Simulation summary

## CuGeAsTe [Pca2$_1$]
r²SCAN+rVV10 results
formation energy from the elements: -0.1 eV/atom

## Aurivillius-phase strontium bismuth tantalate [Cmc2$_1$]
DFT (r2SCAN) results
formation energy from the elements: -2.6 eV/atom

## Ti$_2$TaAlC$_2$ [P6$_3$/mmc]
DFT (r2SCAN) results
formation energy from the elements: -0.8 eV/atom

## RbYMnWO6 [P21]
r²SCAN+U results
formation energy from the elements: -2.7 eV/atom

## tristrontium silicate (Sr$_3$SiO$_5$) [I4/mcm]
DFT (r2SCAN) results
formation energy from the elements: -3.2 eV/atom

## AgV2O6 [P-1]
r²SCAN+U results
formation energy from the elements: -1.9 eV/atom

## YRu$_2$SiC [Cmcm]
r²SCAN+rVV10 results
formation energy from the elements: -0.7 eV/atom

## B2 PtAl [Pm-3m]
DFT (r2SCAN) results
formation energy from the elements: -1.0 eV/atom
experimental value: PtAl (P213): formation enthalpy -47.95 kcal/mol, or -1.04 eV/atom (298 K)

## AgAuO$_2$ [P2$_1$/c]
hybrid DFT (HSE06) results
formation energy from the elements: -0.1 eV/atom

## Hf$_4$ZnIn$_{10}$Al [P4mm]
r²SCAN+rVV10 results
formation energy from the elements: -0.2 eV/atom

## TaVI$_6$ [R3]
DFT (r2SCAN) results
formation energy from the elements: -0.6 eV/atom

## Ra3Sc4O9 [R-3m]
DFT (r2SCAN) results
formation energy from the elements: -3.4 eV/atom

## rock-salt indium arsenide [Fm-3m]
DFT (r2SCAN) results
formation energy from the elements: -0.1 eV/atom
experimental value: InAs (F-43m): formation enthalpy -0.3109 eV/atom (298 K, tin solution calorimetry)

## SrIr4Ge6 [I-42m]
DFT (r2SCAN) results
formation energy from the elements: -0.5 eV/atom

## NaLuTe$_2$ [R-3m]
r²SCAN+rVV10 results
formation energy from the elements: -1.5 eV/atom

## LiTi4VO8 [C2/m]
r²SCAN+U results
formation energy from the elements: -2.9 eV/atom

## W$_{23}$Rh$_{48}$Pt [Pm], no spin
DFT (r2SCAN) results
formation energy from the elements: -0.3 eV/atom

## Sc$_4$C$_2$As [Cmcm]
DFT (r2SCAN) results
formation energy from the elements: -0.9 eV/atom

## Re$_2$FeGe [I-4m2]
DFT (r2SCAN) results
formation energy from the elements: 0.3 eV/atom

## ZrTaP [Pnma]
DFT (r2SCAN) results
formation energy from the elements: -1.1 eV/atom

## cubic SrSnO3 [Pm-3m]
DFT (r2SCAN) results
formation energy from the elements: -2.4 eV/atom

## Hf$_8$C$_3$N$_2$ [C2/m]
DFT (r2SCAN) results
formation energy from the elements: -1.2 eV/atom

## Pd$_7$Sn$_4$ [P3$_1$21]
DFT (r2SCAN) results
formation energy from the elements: -0.5 eV/atom

## Zn2SnSiAs4 [I-4]
HSEsol results
formation energy from the elements: -0.3 eV/atom

## Zn$_7$P$_{10}$ [Fdd2]
r²SCAN+rVV10 results
formation energy from the elements: -0.2 eV/atom

## luzonite Cu$_3$AsS$_4$
r²SCAN+rVV10 results
formation energy from the elements: -0.3 eV/atom
experimental value: Cu3AsS4 (enargite, Pmn21): formation enthalpy -179 kJ/mol (298.15 K)

## TiTa$_6$W$_5$ [Immm]
DFT (r2SCAN) results
formation energy from the elements: -0.1 eV/atom

## Bi$_{17}$In$_6$SbO$_{36}$ [P1]
r²SCANh results
formation energy from the elements: -1.3 eV/atom

## CaPd$_4$Si$_2$ [P4$_2$/mnm]
DFT (r2SCAN) results
formation energy from the elements: -0.8 eV/atom

## La$_4$Ni$_3$Ir [Pmm2]
DFT (r2SCAN) results
formation energy from the elements: -0.4 eV/atom

## Sr$_3$Cu$_2$In$_3$ [Cmcm]
DFT (r2SCAN) results
formation energy from the elements: -0.4 eV/atom

## ScTiN [Pnma]
DFT (r2SCAN) results
formation energy from the elements: -1.4 eV/atom